wurtzite cadmium(II) telluride, vanadium dopant on a Cd site, substituted fraction x = 1/18 / RS-DDH (remark: doubtful) / computed widest gap near the Fermi level 0.936 eV / computed gap between filled and empty levels 0.936 eV [experiment: CdTe (P63mc): band gap 1.47 eV (film, UV-Vis absorption)]
In2Sc4YN7 (space group C2/m), Lu dopant on a Sc site (Lu_Sc) (site 1 of 2), dopant: Lu, 12.5% / HSE06 / computed widest gap near the Fermi level 1.936 eV / computed gap between filled and empty levels 1.936 eV
TeSO4 (space group Cc), neutral interstitial Li (Li_i), supercell of 24 atoms / HSE06 / computed widest gap near the Fermi level 1.670 eV / computed gap between filled and empty levels 1.670 eV / net spin moment of the cell 1 μB
calcium metagermanate perovskite (space group Pnma), K dopant on a Ca site (K_Ca), dopant: K, 12.5% / HSE06 / computed widest gap near the Fermi level 3.398 eV / computed gap between filled and empty levels 0.000 eV
HfZr3S6Se2 (space group P1), neutral Se interstitial, 24-atom cell / HSE06+D3(BJ) / computed widest gap near the Fermi level 1.239 eV / computed gap between filled and empty levels 1.239 eV
GaSeS (space group P1), neutral Ga vacancy defect (Vac_Ga) (next to 2 S and 2 Se), supercell of 36 atoms / LDA (remark: doubtful) / computed widest gap near the Fermi level 0.405 eV
Al6Ga9P3As10Te2 (space group P1), well-separated dopants / PBEsol / computed widest gap near the Fermi level 0.911 eV / computed gap between filled and empty levels 0.000 eV
ZnCdMgS3 (space group Cm) / HSE06 / computed widest gap near the Fermi level 3.142 eV / computed gap between filled and empty levels 3.142 eV
GaTlF6 (space group R-3), Ge dopant on a Tl site (Ge_Tl), substituted fraction x = 1/4 / HSE06 / computed widest gap near the Fermi level 4.428 eV / computed gap between filled and empty levels 0.000 eV
CoI2O6 (space group P21), S dopant on an O site (S_O) (site 1 of 6), substituted fraction x = 1/24 / PBE0 / computed widest gap near the Fermi level 4.588 eV / computed gap between filled and empty levels 4.588 eV / net spin moment of the cell 12 μB / largest spin moment on one atom 2.715 μB [experiment: undoped CoI2O6 (P21): band gap 3.7 eV (powder, optical absorption edge)]
CdSn2O2Br2, N substituting for O in a sheet, 10% N / LDA / computed widest gap near the Fermi level 1.929 eV / computed gap between filled and empty levels 0.224 eV
Sc6IrO12 (space group R-3), neutral H interstitial, 38-atom cell / PBEsol / computed widest gap near the Fermi level 2.362 eV / computed gap between filled and empty levels 0.000 eV
Zn7S4Se3 (space group R3m), Te dopant on a Se site (Te_Se) (site 1 of 3), substituted fraction x = 1/9 / HSE06 / computed widest gap near the Fermi level 2.260 eV / computed gap between filled and empty levels 2.260 eV
dicadmium stannate (space group C2/m) / HSE06 / computed widest gap near the Fermi level 1.969 eV / computed gap between filled and empty levels 1.969 eV
Sr2RbO6I (space group R-3) / DD-r²SCANH / computed widest gap near the Fermi level 6.527 eV / computed gap between filled and empty levels 6.527 eV
aurous iodide (space group Fddd), Cl dopant on an I site (Cl_I), substituted fraction x = 1/16 / HSE06 / computed widest gap near the Fermi level 2.667 eV / computed gap between filled and empty levels 2.667 eV
wadsleyite (dimagnesium silicate), Se dopant on a Si site (Se_Si), substituted fraction x = 1/4 / HSE06 / computed widest gap near the Fermi level 5.258 eV / computed gap between filled and empty levels 5.258 eV [experiment: undoped Mg2SiO4 (forsterite, Pnma): band gap 8.8 eV (298 K, approximate value)]
ZnYCsTe3 (space group Cmcm) / LDA / computed widest gap near the Fermi level 1.264 eV / computed gap between filled and empty levels 1.264 eV
powellite (calcium molybdenum oxide), P dopant on an O site (P_O), substituted fraction x = 1/16 / GW (G0W0 from r²SCAN) / computed widest gap near the Fermi level 2.191 eV / computed gap between filled and empty levels 2.191 eV [experiment: undoped CaMoO4 (I41/a): band gap 3.87 eV (powder, optical band gap)]
MnFr3O4 (space group Imm2), Cl dopant on an O site (Cl_O) (6-fold site), substituted fraction x = 1/16 / N12 / computed widest gap near the Fermi level 1.210 eV / computed gap between filled and empty levels 1.210 eV
Pt2MnSe6, ultrathin sheet / HSE06 / computed widest gap near the Fermi level 0.863 eV / computed gap between filled and empty levels 0.863 eV / largest spin moment on one atom 3.702 μB
β-trilithium tantalate (space group C2/c) / GW (G0W0 from PBE) / computed widest gap near the Fermi level 6.572 eV / computed gap between filled and empty levels 6.572 eV [experiment: smallest direct gap 4.85 eV (diffuse reflectance)]
Co5Ta4Sb5 (space group I-4), neutral Ta vacancy defect (Vac_Ta), supercell of 28 atoms / r2SCAN (remark: doubtful: the moment doesn't fit the electron count, so bands are partly filled on this k-mesh) / computed widest gap near the Fermi level 0.210 eV / computed gap between filled and empty levels 0.000 eV
InAgMg2S4 (space group I-42m) / HSE06 / computed widest gap near the Fermi level 2.863 eV / computed gap between filled and empty levels 2.863 eV
Zn2Sn3MgO6 (space group Cm), neutral Mg antisite on the Zn site (Mg_Zn) (site 1 of 2), supercell of 24 atoms / DD-RSH-CAM / computed widest gap near the Fermi level 4.002 eV / computed gap between filled and empty levels 4.002 eV
BaNiO3 (space group P63mc), In substituting for Ni, 1 in 6 / HSE06 / computed widest gap near the Fermi level 3.193 eV / computed gap between filled and empty levels 0.000 eV
monoclinic wolframite scandium orthoniobate / r²SCAN+rVV10 / computed widest gap near the Fermi level 3.994 eV / computed gap between filled and empty levels 3.994 eV [experiment: band gap 4.8 eV (monoclinic wolframite-type, powder, UV-vis diffuse reflectance)]
wurtz-stannite CdAg2GeS4 / PBEsol / computed widest gap near the Fermi level 0.520 eV / computed gap between filled and empty levels 0.520 eV [experiment: CdAg2GeS4 (Pna21): band gap 2.32 eV (UV/vis/NIR diffuse reflectance)]
Ga4P3As (space group Cmc21) / r2SCAN / computed widest gap near the Fermi level 1.505 eV / computed gap between filled and empty levels 1.505 eV [experiment: GaP0.75As0.25 (alloy, F-43m): band gap 2.12 eV (300 K, indirect, single-crystal epitaxial film, optical measurement)]
Ruddlesden-Popper ZrBa2O4 (space group I4/mmm), vanadium dopant on a Zr site, substituted fraction x = 1/5 / HISS (remark: doubtful) / computed widest gap near the Fermi level 4.487 eV
Hf4TiS10 (space group P-3m1) / r²SCAN+D3(BJ)-ATM / computed widest gap near the Fermi level 0.706 eV / computed gap between filled and empty levels 0.706 eV
V2MnBr6 (space group C2/m), neutral Br vacancy (next to 3 V), 27-atom cell / HSEsol (remark: not the ground state) / computed widest gap near the Fermi level 2.139 eV / computed gap between filled and empty levels 2.139 eV / net spin moment of the cell 34 μB / largest spin moment on one atom 4.665 μB